SnSiTe (P4/nmm), Se substituting for Te, 1 in 8 / optB86b-vdW (remark: doubtful: it includes the strain energy of another functional's geometry) / energy of substitution: -0.4 eV
CdI2-type magnesium bromide, 2D sheet, 4-layer stack / HSE06@PBE / ionization potential (IP): 8.1 eV
orthorhombic Al₈AsPSb₆ (No. 38) / r2SCAN meta-GGA / V/N: 27 Å3/atom
tetragonal Hg₂TeSe (No. 115) / GGA-PBE / ω_max(Γ) of the simulation cell: 145.0 cm⁻¹ / ΔE_mix vs. F-43m HgSe and F-43m HgTe: 10.88 meV/atom
hexagonal ZrTiRe₄ (No. 186) / r2SCAN meta-GGA / V/N: 17 Å3/atom
4H-germanium (0001) surface (No. 194), slab thickness 13.1 Å, H-passivated / r²SCAN+D3(BJ) / calculated band gap E_g: 0.5 eV
chromite (FeCr₂O₄), neutral lithium at an interstitial site, 28-atom supercell, referenced to the pure elements / revPBE (remark: doubtful: it includes the strain energy of another functional's geometry) / E_form: 0.8 eV
rhombohedral ScInAl₂O₆ (No. 146), cadmium-on-aluminum substitution (site 1 of 2), site fraction 1/8 / GGA-PBE / energy of substitution: 7.1 eV
monoclinic ZrTiO₄ (zirconium titanate) (No. 5) / GGA-PBEsol / minimum nearest-neighbour distance: 1.888 angstrom
Ni (Fm-3m) / RPBE / average DOS within approximately ±0.4 eV of the Fermi level: 1.558 states/eV per atom / spin polarization P close to the Fermi level: -69.48 % / largest local spin magnetic moment μ_spin: 0.695 μ_B [observed: ordered moment = 0.6 μB (for Ni, reduced to saturation at 0 K)]
diamond cubic Si (Fd-3m), (110) surface, 7.7 Å film, hydrogen-capped / rSCAN / surface energy referenced to the bulk and molecular H₂: 0.115 J m⁻²
trigonal Hf₅NbC₆ (No. 164), neutral vacant hafnium site (site 3 of 3), 48-atom supercell / GGA-PBEsol / average DOS within approximately ±0.4 eV of the Fermi level: 0.226 states/eV per atom
monoclinic TiMoS₄ (No. 8) / r²SCAN+D3(BJ) / V/N: 18 Å3/atom
B2 AuMg (Pm-3m), (110) surface, 9.2 Å film / GGA-PBEsol / surface energy σ: 1.0 J m⁻²
monoclinic Mn₂Cu₃ (No. 12) / GGA-PBEsol / V/N: 12 Å3/atom
rhombohedral Ti₂Si₃C₅ (No. 160), nitrogen-on-carbon substitution (site 3 of 5), N doping level: 6.67% / SCAN / net spin magnetisation per cell: 1 μ_B / largest local spin magnetic moment μ_spin: 0.153 μ_B
Si2CGe (Cm), neutral Si vacancy (site 1 of 6), 36-atom cell, from the pure elements / GGA-PBEsol (remark: doubtful) / E_form: 0.1 eV
cubic MnFePd₆ (No. 225), neutral vacant iron site, 32-atom supercell / GGA-PBE / average DOS within approximately ±0.4 eV of the Fermi level: 0.886 states/eV per atom / spin polarization P close to the Fermi level: -21.34 % / net spin magnetisation per cell: 32.67 μ_B / largest local spin magnetic moment μ_spin: 3.926 μ_B
CaF2-type cobalt disilicide (111) surface, 15.5 Å thick film / GGA-PBEsol (remark: doubtful: it includes the strain energy of another functional's geometry) / surface energy σ: 1.7 J m⁻²
TaNb2C3 (I4/mmm), (001) surface, 6.7 Å film / DFT-LDA / average DOS within approximately ±0.2 eV of the Fermi level: 0.393 states/eV per atom
rhombohedral BiSbSe₂Te (No. 160) / PBE+D3(BJ) / electron effective mass m*: 0.12 m_e
ZrHfN2 (P4/mmm), (110) surface, 11.3 Å film / revPBE / average DOS within approximately ±0.2 eV of the Fermi level: 0.318 states/eV per atom
monoclinic NaSi₂N₃ (No. 8), neutral vacant sodium site, 36-atom supercell / PBE0 / calculated E_gap (HOMO-LUMO): 0.000 eV
trigonal MgCdZnO₃ (11-20) surface (No. 156), 10.1 Å thick film / GGA-PBEsol / electron affinity: 4.5 eV
hexagonal Re₃WS₄Se₄ (No. 187) / PBE+D3(BJ) / V/N: 18 Å3/atom
GeSi2N4 (P21/m), (010) surface, 4.4 Å film / PET-OMat-S+D3(BJ) (machine-learned potential) / surface energy σ: 2.8 J m⁻²
wurtzite HgTe (P63mc), (10-10) surface, 8.0 Å film / HSE03 / calculated band gap E_g: 1.1 eV [observed: bulk HgTe (F-43m): band gap = 0 eV (a semimetal, at an unstated temperature)]
tetragonal KNa₂AsO₄ (100) surface (No. 121), 11.5 Å thick film / r2SCAN meta-GGA / ionization potential (IP): 6.6 eV
orthorhombic CuAl₂O₂S₂ (No. 74), chlorine-on-sulfur substitution, site fraction 1/8 / GGA-PBEsol / energy of substitution: -0.7 eV
Ge7Si (P3m1), Mn substituting for Si, 1 in 4 / GGA-PBEsol (remark: doubtful: the moment doesn't fit the electron count, so bands are partly filled on this k-mesh) / net spin magnetisation per cell: 3.229 μ_B / largest local spin magnetic moment μ_spin: 3.138 μ_B
hexagonal HfSTe (No. 186), 2D sheet, 4-layer stack / PBE+D3(BJ) / cleaving energy: 0.4 J m⁻²
rhombohedral Hf₂CH (10-10) surface (No. 166), 3.8 Å thick film / DFT-LDA / E_vac − E_F: 3.5 eV